Computed values

[PET-OMat-S (machine-learned potential)] Pd3AlPb2I2 (Imm2) (remark: doubtful: it includes the strain energy of another functional's geometry): energy of formation = -0.30 eV/atom
[MACE-MPA-0 (machine-learned potential)] rutile-type cupric fluoride (P4_2/mnm), +1.2% biaxial strain in the (001) plane: energy relative to the unstrained cell = 0.363 meV/atom, mean in-plane stress, positive in tension = 0.313 GPa
[PET-OMAD-S (machine-learned potential)] wurtzite HgTe (P63mc), on the lattice of CdTe: bulk modulus = 41 GPa; vs experiment: unstrained HgTe (F-43m): bulk modulus 42.2 GPa (quoted from Landolt-Börnstein)
[PET-OMat-S (machine-learned potential)] SrGa2As2 (P2_1/c): volume = 25.1 Å³/atom
[GGA-PBE] CdTiSi2O7 (C2) (remark: doubtful): hole mass (harmonic mean over directions) = 3.031 m_e
[rigid-ion Morse (force field)] CuAlO2 (R3m) (remark: without LO-TO splitting): top optical phonon = 855 cm-1; vs experiment: CuAlO2 (delafossite, R-3m): highest zone-centre phonon 767 cm⁻¹ (powder, Raman spectroscopy)
[WC] zinc-blende GaAs (F-43m), -1% uniaxial strain along [001]: volume = 23.0 Å³/atom; vs experiment: unstrained GaAs (F-43m): volume 22.59 Å³/atom (diffraction)
[r²SCAN] KLaSn2O6 (P4/mmm): bulk modulus = 168 GPa
[PET-OMAD-S (machine-learned potential)] In6Sb5N (P31m), -3.6% biaxial strain in the (0001) plane: energy relative to the unstrained cell = 24.56 meV/atom, mean in-plane stress, positive in tension = -3.709 GPa
[r²SCAN] GaTe (gallium(II) telluride), 2D sheet, +4% uniaxial strain in its plane, at right angles to a shortest lattice vector (remark: doubtful: it includes the strain energy of another functional's geometry): energy relative to the unstrained cell = 3.864 meV/atom
[PBE+D3(BJ)] WMo3S4Se4 (P3m1): volume = 18.5 Å³/atom
[GGA-PBE] KScCd2F8 (Cm): mean electron mass = 0.70 m_e
[revTPSS] GeBr4 (germanium(IV) bromide) (P2_1/c), at 2 GPa: calculated band gap = 3.10 eV
[GGA-PBEsol] Sn3GeS8, 2D sheet, +3% uniaxial strain along a shortest lattice vector, other dimensions held: energy relative to the unstrained cell = 7.011 meV/atom, uniaxial stress, positive in tension = 2.070 N/m
[rigid-ion Morse (force field)] MgZn2O3 (I-4m2): lowest optical phonon at the zone centre (negative if imaginary) = 139.7 cm⁻¹
[MACE-MPA-0 (machine-learned potential)] Ga7P6As (Imm2): shear modulus (Hill average) = 41.93 GPa, Young's modulus (Hill average) = 107.0 GPa, Poisson's ratio (Hill average) = 0.276, Vickers hardness (empirical estimate) = 6.332 GPa, longitudinal speed of sound in a polycrystal = 5.691 km/s, transverse speed of sound in a polycrystal = 3.167 km/s
[optB88-vdW] Ti3AuC (Pm-3m): volume = 14.6 Å³/atom
[r²SCAN] Zn2SeTe (Pm), -2.25% biaxial strain in the (001) plane, other dimensions held: mean electron mass = 0.13 m_e
[GFN1-xTB (tight binding)] zinc blende aluminium arsenide (F-43m), -1% biaxial strain in the (001) plane: volume = 21.5 Å³/atom; vs experiment: unstrained AlAs (F-43m): volume 22.67 Å³/atom (diffraction)
[GGA-PBEsol] HfZrC2 (R-3m), -0.5% biaxial strain in the (0001) plane: lattice constant a = 3.263 Å, lattice constant c = 32.23 Å, density = 9.846 g/cm³, mean distance to the nearest neighbour = 2.310 Å, shortest distance from Zr to its first shell of neighbours = 2.323 Å, longest distance from Zr to its first shell of neighbours = 2.326 Å
[PBE+U] BaFeMn2O6 (C2/m): volume = 12.2 Å³/atom
[PBE+D4] In2S3, sheet, on the lattice of Sb2S3: mean electron mass = 0.27 m_e
[GGA-PBE] LaScSi2O7 (C2) (remark: doubtful): hole mass (harmonic mean over directions) = 2.027 m_e
[SevenNet-0 (machine-learned potential)] Al2GeSiO7 (Cm), +0.5% biaxial strain in the (001) plane: volume = 10.8 Å³/atom